{"compound": "chalcopyrite In0.5Al0.5As", "space_group": "I-42d", "method": "HSE06", "calculated least direct gap [eV]": 1.58, "density [g/cm³]": 4.76, "energy above competing phases [meV/atom]": 2}
{"compound": "RbTi2F9", "space_group": "C2/c", "method": "HSE06", "calculated least direct gap [eV]": 7.04}
{"compound": "Sr2Ca2SbBr5", "space_group": "Immm", "method": "HSE06", "calculated least direct gap [eV]": 2.10}
{"compound": "Cs2Li(OH)3", "space_group": "P-62m", "method": "r2SCAN", "calculated least direct gap [eV]": 4.42}
{"compound": "Na2Zr(BO3)2", "space_group": "R-3", "method": "HSE06", "calculated least direct gap [eV]": 6.46}
{"compound": "lead(II) tellurite (PbTeO3)", "space_group": "P41", "method": "HSE06", "calculated least direct gap [eV]": 4.14}
{"compound": "RbCaI3", "space_group": "Pnma", "method": "HSE06", "calculated least direct gap [eV]": 5.11}
{"compound": "SrMg(CO3)2", "space_group": "R-3", "method": "HSE06", "calculated least direct gap [eV]": 7.26}
{"compound": "BeSn2OF4", "space_group": "P-1", "method": "HSE06", "calculated least direct gap [eV]": 4.15}
{"compound": "NbTeCl", "space_group": "R3m", "method": "r²SCAN+rVV10", "calculated least direct gap [eV]": 1.58}
{"compound": "CsSn2Cl5", "space_group": "I4/mcm", "method": "HSE06", "calculated least direct gap [eV]": 3.93}
{"compound": "lead metaantimonate (PbSb2O6)", "space_group": "P-31m", "method": "HSE06", "calculated least direct gap [eV]": 3.71}
{"compound": "chalcopyrite copper aluminum telluride", "observed": "band gap 2.06 eV, band gap 2.06 eV (approximate)", "method": "HSE06", "calculated least direct gap [eV]": 2.26, "calculated band gap with spin-orbit coupling [eV]": 2.05}
{"compound": "thorium oxide sulfide (ThOS)", "space_group": "P4/nmm", "observed": "band gap 2.22 eV (single crystal, single-crystal optical absorption)", "method": "HSE06", "calculated least direct gap [eV]": 2.02}
{"compound": "PbHgF6", "space_group": "R-3", "method": "r2SCAN", "calculated least direct gap [eV]": 1.90}
{"compound": "CsB(OH)4·2H2O", "space_group": "Cc", "method": "HSE06", "calculated least direct gap [eV]": 7.00}
{"compound": "SiAsH", "space_group": "Cmc21", "method": "HSE06+D3", "calculated least direct gap [eV]": 2.76, "density [g/cm³]": 3.55, "energy above competing phases [meV/atom]": 27}
{"compound": "yttrium oxide chloride (YOCl)", "space_group": "R-3m", "method": "HSE06", "calculated least direct gap [eV]": 6.29}
{"compound": "anticotunnite lithium sulphide", "method": "HSE06", "calculated least direct gap [eV]": 5.18}
{"compound": "RhReAs2Te2", "space_group": "P21212", "method": "HSE06", "calculated least direct gap [eV]": 0.43, "calculated band gap with spin-orbit coupling [eV]": 0.36}
{"compound": "KSnH3", "space_group": "R3m", "method": "r2SCAN", "calculated least direct gap [eV]": 2.26}
{"compound": "potassium fluoborate (KBF4)", "space_group": "I41/amd", "method": "r²SCAN+rVV10", "calculated least direct gap [eV]": 8.78}
{"compound": "CsAu3S2", "space_group": "P-3m1", "method": "HSE06", "calculated least direct gap [eV]": 2.70, "calculated band gap with spin-orbit coupling [eV]": 2.40}
{"compound": "Rb3H2(OH)", "space_group": "Cmc21", "method": "HSE06", "calculated least direct gap [eV]": 4.71}
{"compound": "CuBeF4", "space_group": "P21/c", "method": "HSE06", "calculated least direct gap [eV]": 5.06}
{"compound": "PbGa2SiS6", "space_group": "P1", "method": "r²SCAN+rVV10", "calculated least direct gap [eV]": 2.43}
{"compound": "Mn2ZnAs2", "space_group": "Cm", "method": "HSE06", "calculated least direct gap [eV]": 1.12}
{"compound": "ordered Rb0.5K0.5IO3", "space_group": "R3m", "method": "HSE06", "calculated least direct gap [eV]": 3.82}
{"compound": "antimony(III) bromide (SbBr3)", "space_group": "R3", "method": "r²SCAN+D3", "calculated least direct gap [eV]": 2.86}
{"compound": "CaGa2As2", "space_group": "R-3m", "method": "HSE06", "calculated least direct gap [eV]": 0.51}
{"compound": "NBT (NaBiTi2O6)", "space_group": "P4mm", "observed": "NaBiTi2O6 (alloy, R3c): band gap 3.26 eV (diffuse reflectance)", "method": "HSE06", "calculated least direct gap [eV]": 4.21}
{"compound": "RbSnF3", "space_group": "Pmmn", "method": "HSE06", "calculated least direct gap [eV]": 4.72}